First-principles data

At the PET-OMat-S (machine-learned potential) level, rocksalt KBr (001) (9.8 Å slab) shows a surface energy per unit area of 0.1 J m-2. According to DFT-HSE06, Nb5Te (010) (Cmmm, #65) (13.7 Å slab) has a N(E) within ~0.2 eV of EF of 0.677 states/eV per atom. According to r²SCAN+SOC, a Sb-for-Ga substitution in NaCl-type GaTe (1 out of 16) (remark: doubtful) has a substitution energy of 0.6 eV. At the MVS level, MnCo2Ge (P4/mmm) shows a N(E) within ~0.4 eV of EF of 0.706 states/eV per atom, a spin polarisation near the Fermi level of -23.00 % and a maximum spin magnetic moment on a single atom of 3.319 μB. As measured, MnCo2Ge (Fm-3m) has an ordered moment of 3.25 μB (for Mn, XMCD). At the MACE-MPA-0 (machine-learned potential) level, a Zr-for-Hf substitution in Ga9Hf2Mg (P4/mmm, #123) (1 out of 8) shows a substitution energy of -0.4 eV. According to DFT (LDA), a sheet of Re2SSe3 (P-1) (1 layer) has an ionisation energy of 5.5 eV. According to DFT-PBEsol, a (100) film of KMnF3 (about 9 Å thick, with H for the outermost F) has a net magnetization of 1.0 μ_B/atom. According to DFT-HSE06, a neutral Al interstitial in Y3Ir2NiAl3 (P31m) (27-atom cell) has a N(E) within ~0.4 eV of EF of 0.409 states/eV per atom. According to PET-OMat-S (machine-learned potential), a Hf-for-Ca substitution in ilmenite-type SnCaO3 (1 out of 6) has a substitution energy of -0.3 eV. At the LAK level, the (100) surface of RbSrSb (P4/nmm) (14.0 Å film) shows an E_vac − E_CBM of 2.4 eV. At the DFT (LDA) level, AgZnAsO4 (I-4) (remark: doubtful: it relaxed to a cell whose proportions differ from the given one's by over 8%) shows a softest optical mode frequency at q = 0 (negative if unstable) of 73.05 1/cm. At the DFT-PBEsol level, a neutral Y vacancy in CoYSi (P4/nmm, #129) (24-atom simulation cell) shows a N(E) within ~0.4 eV of EF of 0.782 states/eV per atom. According to HSE06+D3(BJ), a Bi-for-Nb substitution in NbHf2S3Te3 (P3m1, #156) (1 out of 4) has a substitution energy of 2.1 eV. According to DFT-r2SCAN, a Te-for-Cu substitution (site 1 of 2) in luzonite Cu3AsS4 (1 out of 12) has a N(E) within ~0.4 eV of EF of 0.359 states/eV per atom. At the DFT-HSE06 level, a neutral Rb vacancy in Cd2Rb2OSe2 (C2/m, #12) (28-atom simulation cell, with respect to the elemental phases) (remark: doubtful: it includes the strain energy of another functional's geometry) shows an E_f of 3.7 eV. At the MACE-MPA-0+D3(BJ) (machine-learned potential) level, Sb2OSSe (C2/m, #12) shows a softest optical mode frequency at q = 0 (negative if unstable) of 43.49 1/cm. According to DFT (LDA), a N-for-C substitution in AuNb2C (P6_3/mmc, #194) (1 out of 8) (remark: doubtful: it includes the strain energy of another functional's geometry) has a substitution energy of -2.0 eV. At the MACE-MPA-0 (machine-learned potential) level, In2TeMoO8 (Cmmm, #65) shows a softest optical mode frequency at q = 0 (negative if unstable) of 106.7 1/cm. According to DFT-HSE06, Zn2Ag3La (10-10) (P6_3/mmc, #194) (3.9 Å slab) has a N(E) within ~0.2 eV of EF of 0.533 states/eV per atom. At the OFR2 level, a neutral H interstitial in CoPt4Ni3Si4 (Pm) (24-atom cell) shows a N(E) within ~0.4 eV of EF of 0.263 states/eV per atom. At the DFT-PBEsol level, a neutral Ti vacancy (site 2 of 2) in Ti6C2NO3 (C2/m, #12) (36-atom simulation cell) shows a N(E) within ~0.4 eV of EF of 0.386 states/eV per atom. At the DFT-r2SCAN level, a neutral Sc self-interstitial in Ga3AuSc4 (Pmm2, #25) (32-atom simulation cell, with respect to the elemental phases) shows an E_f of 3.1 eV. At the DFT-PBEsol level, InScSi2O7 (Imma, #74) shows an electron band mass of 0.43 mₑ. At the DFT-r2SCAN level, a neutral Ir vacancy (site 1 of 3) in PtIr3Ge4 (Pm, #6) (32-atom simulation cell, with respect to the elemental phases) shows an E_f of 0.8 eV. At the DFT-HSE06 level, a neutral Se self-interstitial in Zn6S5Se (C222, #21) (24-atom simulation cell, with respect to the elemental phases) shows an E_f of 2.8 eV. According to DFT-r2SCAN, the (100) surface of Ir3Rh (I4/mmm) (9.5 Å film) has a mean nearest-neighbour distance of 2.642 angstrom, a film thickness measured between the outermost atomic centers of 7.539 angstrom and a shortest interatomic distance of 2.611 angstrom. At the PBEsol+SOC level, Sn3In3Ir4 (P2/m, #10) (remark: doubtful: it includes the strain energy of another functional's geometry) shows a formation energy from the elements of -0.2 eV/atom. According to vdW-DF2, a neutral Sc vacancy in PbScBa2O6 (Fm-3m, #225) (40-atom simulation cell, with respect to the elemental phases) (remark: doubtful: it includes the strain energy of another functional's geometry) has an E_f of 13.7 eV. At the DFT-PBEsol level, an As-for-S substitution (site 1 of 5) in ZnCd5S5Se (Cm, #8) (x_As = 10%) shows a theoretical maximum gap around the Fermi energy of 0.632 eV and a theoretical highest occupied to lowest unoccupied eigenvalue gap of 0.000 eV. According to mBEEF, a neutral Ta vacancy in HfTaFe4 (F-43m) (24-atom cell) (remark: doubtful) has a total magnetization of the cell of 28.96 μB. At the PET-OMat-S (machine-learned potential) level, Sn2PdLa8 (C2/m, #12) shows a bulk modulus K of 37 GPa. At the r²SCAN+D3(BJ) level, SrO2 (100) (Cmcm, #63) (10.3 Å slab) shows a theoretical energy gap of 3.0 eV.